Computed values

r2SCAN meta-GGA gives trigonal sodium platinum carbide (Na<sub>2</sub>PtC<sub>2</sub>) in P-3m1 a computed band gap of 0.44 eV.
DFT (PBE) gives monoclinic ordered Mg<sub>0.25</sub>Cd<sub>0.25</sub>Zn<sub>0.5</sub>O in Pm (+2.4% uniaxial strain parallel to [010]) a total energy per atom referenced to zero strain of 2.232 meV per atom and an axial stress under uniaxial loading (tensile positive) of 2.370 GPa.
CHGNet 0.3.0 (machine-learned potential) gives tetragonal strontium hafnium tin oxide (Sr<sub>3</sub>HfSn<sub>2</sub>O<sub>9</sub>) in P4/mmm a mean atomic volume of 14.0 A^3/atom.
rSCAN predicts that orthorhombic zirconium titanium tantalum silicide (ZrTi<sub>2</sub>TaSi<sub>8</sub>) in Pmm2 has a heat of formation of -0.50 eV/atom.
DFT (PBE) predicts that trigonal intermetallic CoAuCu in P3m1 (pressure: 5 GPa) has a computed band gap of 0.00 eV.
DFT-LDA gives HfTiC in R3m (+1% biaxial strain in the (0001) plane) a computed band gap of 0.00 eV.
MACE-MPA-0 (machine-learned potential) gives tetragonal lead tin zirconium oxide (Pb<sub>2</sub>SnZr<sub>3</sub>O<sub>9</sub>) in P4/mmm a mean atomic volume of 14.8 A^3/atom.
DFT-LDA predicts that monoclinic ordered Sn<sub>0.75</sub>Ge<sub>0.25</sub>O in Cm (pressure: 8 GPa) has a mean atomic volume of 14.0 A^3/atom.
GLLB-SC predicts that an atomically thin sheet of SbCl<sub>3</sub> (remark: doubtful) has a directionally averaged hole effective mass (harmonic mean) of 4.415 m_0.
EAM (force field) predicts that triclinic intermetallic CoAu<sub>4</sub> in P-1 has a Θ<sub>D</sub> (elastic) of 192.1 K.
PET-OMAD-S (machine-learned potential) predicts that Cd6HgSeTe6 in Cm has a heat of formation of -0.36 eV/atom.
PW91 predicts that tetragonal intermetallic RuNi<sub>2</sub>AgAl<sub>4</sub> in P4/mmm has a density of states within about 0.2 eV of the Fermi energy of 0.466 states/eV per atom.
r2SCAN meta-GGA predicts that rhombohedral scandium gallium oxide (Sc<sub>3</sub>GaO<sub>6</sub>) in R3 (-1.5% biaxial strain parallel to (11-20)) (remark: doubtful) has a directionally averaged hole effective mass (harmonic mean) of 1.380 m_0.
r2SCAN+rVV10 gives tetragonal tungsten niobium silicide (WNbSi<sub>4</sub>) in P4/mmm a density of states within about 0.2 eV of the Fermi energy of 0.221 states/eV per atom.
SevenNet-l3i5 (machine-learned potential) predicts that B2 LiAg (remark: without LO-TO splitting) has a highest optical phonon frequency at Γ of 271 cm-1.
r2SCAN+D3(BJ) gives hexagonal intermetallic AlZn in P-6m2 a density of states within about 0.2 eV of the Fermi energy of 0.319 states/eV per atom.
DFT (PBEsol) gives hexagonal titanium chromium aluminum carbide (TiCrAlC) in P6<sub>3</sub>mc a density of states within about 0.4 eV of the Fermi energy of 0.543 states/eV per atom.
PET-OMat-S (machine-learned potential) gives hexagonal zirconium carbide (ZrC) in P6<sub>3</sub>mc (using the SnC cell parameters) a lowest q = 0 optical phonon frequency ν<sub>opt</sub> (minus sign if imaginary) of 75.06 cm-1.
DFT (PBEsol) gives D023 HfAl3 in I4/mmm an a of 3.968 Å, a unit-cell parameter c of 17.05 Å, a calculated density of 6.420 g/cm^3 and a mean distance to the closest neighbouring atom of 2.806 Å. In experiments on HfAl3 (I4/mmm), a = 3.988, c = 17.157 Å (diffraction) and the density is 6.31 g/cm³ (X-ray).
DFT (PBEsol) gives tetragonal Sr<sub>2</sub>TiN<sub>2</sub>Br<sub>2</sub> in I4/mmm (pressure: 5 GPa) a relative volume change of -8.660 %.
mBJ gives orthorhombic Ge<sub>2</sub>CO<sub>6</sub> in C222 (using the Si<sub>2</sub>CO<sub>6</sub> cell parameters) (remark: doubtful) a directionally averaged hole effective mass (harmonic mean) of 3.958 m_0.
DFT (PBE) predicts that orthorhombic ordered SrHf<sub>0.5</sub>Ti<sub>0.5</sub>O<sub>3</sub> in Amm2 has an a of 7.997 Å, a unit-cell edge length b of 5.776 Å, a unit-cell parameter c of 5.845 Å, a calculated density of 6.122 g/cm^3, a mean distance to the closest neighbouring atom of 2.078 Å and a minimum first-shell distance around Sr of 2.639 Å.
optB86b-vdW gives hexagonal diamond Si (+3% biaxial strain parallel to (0001)) a directionally averaged hole effective mass (harmonic mean) of 0.245 m_0, a total energy per atom referenced to zero strain of 24.04 meV per atom and a mean in-plane stress σ<sub>∥</sub> (positive = tensile) of 6.026 GPa. As measured, unstrained Si (phase not stated) has a hole mass of 0.16 m_e (smallest effective mass).
EAM (force field) predicts that rhombohedral intermetallic Fe<sub>4</sub>Co<sub>3</sub> in R-3m has a bulk elastic modulus of 136 GPa.
DFT (PBEsol) gives hexagonal lutetium cobalt boride (LuCo<sub>4</sub>B) in P6/mmm (non-spin-polarized) a mean atomic volume of 11.4 A^3/atom.
PET-OMat-S+D3(BJ) (machine-learned potential) predicts that rhombohedral lithium zirconium tungsten oxide (Li<sub>2</sub>ZrWO<sub>6</sub>) in R3 (remark: without LO-TO splitting) has a highest optical phonon frequency at Γ of 865 cm-1.
DFT (PBE) predicts that hexagonal SiCoGe in P-62m (remark: doubtful: it includes the strain energy of another functional's geometry) has a heat of formation of 0.30 eV/atom.
r2SCAN+rVV10 predicts that trigonal ordered In<sub>0.75</sub>Ga<sub>0.25</sub>Te<sub>0.5</sub>Se<sub>0.5</sub> in P3m1 (+1% biaxial strain parallel to (0001)) has a computed band gap of 0.38 eV.
PBE+D3(BJ) gives VInP2Br2 in P-6m2 (+1% biaxial strain parallel to (0001)) a density of states within about 0.2 eV of the Fermi energy of 0.591 states/eV per atom, a total energy per atom referenced to zero strain of 1.627 meV per atom and a mean in-plane stress σ<sub>∥</sub> (positive = tensile) of 1.198 GPa.
HSE06@PBE predicts that 8H-ZnS in P6<sub>3</sub>mc (+3% uniaxial strain parallel to [0001]) has a computed band gap of 2.98 eV. Experiment gives unstrained ZnS (8H, P63mc) a band gap of 3.83 eV.
r2SCAN+SOC gives orthorhombic molybdenum tantalum silicide (MoTaSi<sub>2</sub>) in Pmm2 (pressure: 2.5 GPa) a density of states within about 0.4 eV of the Fermi energy of 0.518 states/eV per atom.
r2SCAN meta-GGA predicts that trigonal tantalum vanadium carbide (TaVC) in P3m1 has a heat of formation of -0.61 eV/atom.